{"compound": "monoclinic PbMg5S3Se3", "space_group": "Cm", "method": "WC", "calculated band gap [eV]": 2.02}
{"compound": "WSiC2", "space_group": "P63mc", "method": "PBE", "lattice constant a [Å]": 3.108, "lattice constant c [Å]": 11.26, "density [g/cm³]": 8.316, "mean distance to the nearest neighbour [Å]": 1.940, "shortest distance from Si to its first shell of neighbours [Å]": 1.883, "longest distance from Si to its first shell of neighbours [Å]": 1.959}
{"compound": "monoclinic Sn9Si7", "space_group": "Cm", "system": "+3.6% biaxial strain in the (001) plane, other dimensions held", "method": "LDA", "calculated band gap [eV]": 0.00}
{"compound": "cubic perovskite strontium titanium oxide", "system": "at 3 GPa", "method": "PET-OMAD-S+D3(BJ) (machine-learned potential)", "volume [Å³/atom]": 11.4, "experimental value": "SrTiO3 (Pm-3m) at ambient pressure: volume = 11.85 Å³/atom (diffraction)"}
{"compound": "monoclinic PtCo7Ge7Si", "space_group": "Cm", "system": "-2% biaxial strain in the (010) plane", "method": "PET-OMat-S (machine-learned potential)", "volume [Å³/atom]": 13.5}
{"compound": "rock-salt indium(III) nitride", "space_group": "Fm-3m", "system": "-1.5% biaxial strain in the (001) plane", "method": "MACE-MPA-0 (machine-learned potential)", "remark": "without LO-TO splitting", "top optical phonon [cm-1]": 273, "experimental value": "InN (F-43m): highest zone-centre phonon = 457 cm⁻¹ (film, Raman scattering)"}
{"compound": "tetragonal SnSiS4", "space_group": "P-4m2", "method": "r²SCAN+rVV10", "energy of formation [eV/atom]": -0.58}
{"compound": "face-centered cubic cobalt", "method": "PBEsol", "bulk modulus [GPa]": 243, "experimental value": "bulk modulus = 187 GPa (fcc)"}
{"compound": "orthorhombic hafnium titanate", "space_group": "Pmc2_1", "system": "-0.75% biaxial strain in the (100) plane", "method": "r²SCAN+D3(BJ)-ATM", "mean electronic relative permittivity": 3.457, "long-wavelength refractive index (mean over directions)": 1.859, "experimental value": "HfTiO4 (orthorhombic, Pbcn): refractive index = 2.2 (film, at 550 nm, annealed, XPS Hf:Ti 0.38:0.62)"}
{"compound": "greenockite (cadmium(II) sulfide)", "method": "PET-MAD-S 1.6+D3(BJ) (machine-learned potential)", "volume [Å³/atom]": 25.0, "experimental value": "volume = 25.12 Å³/atom (diffraction)"}
{"compound": "Mn2Rh2SbBi3", "space_group": "Pm", "method": "RPBE", "net moment [μB/atom]": 0.00}
{"compound": "NbP", "space_group": "I41md", "system": "+1.6% biaxial strain in the (001) plane", "method": "PET-OMAD-S (machine-learned potential)", "energy relative to the unstrained cell [meV/atom]": 7.960, "mean in-plane stress, positive in tension [GPa]": 5.118}
{"compound": "PbBr2", "space_group": "Cmce", "system": "+3% biaxial strain in the (001) plane", "method": "GW (G0W0@PBE)", "calculated band gap [eV]": 3.59, "experimental value": "unstrained PbBr2 (Pnma): band gap = 4.1 eV (8 K, two-photon excitation spectroscopy)"}
{"compound": "hexagonal KCdCO3F", "space_group": "P-6m2", "method": "B3LYP", "calculated band gap [eV]": 3.83, "experimental value": "optical gap = 5.11 eV (powder, diffuse reflectance)"}
{"compound": "orthorhombic Nb4Cr4CN3", "space_group": "Amm2", "system": "+6.75% shear strain between [100] and [010]", "method": "PBEsol", "mean distance to the nearest neighbour [Å]": 2.026, "shortest distance from Nb to its first shell of neighbours [Å]": 2.067, "longest distance from Nb to its first shell of neighbours [Å]": 2.283}
{"compound": "alpha-NiS", "space_group": "P63/mmc", "system": "-0.75% uniaxial strain along [1-100]", "method": "LDA", "calculated band gap [eV]": 0.00, "experimental value": "unstrained NiS (hexagonal NiAs-type, low-temperature phase, P63/mmc): band gap = 0.15 eV (single crystal, optical reflectivity)"}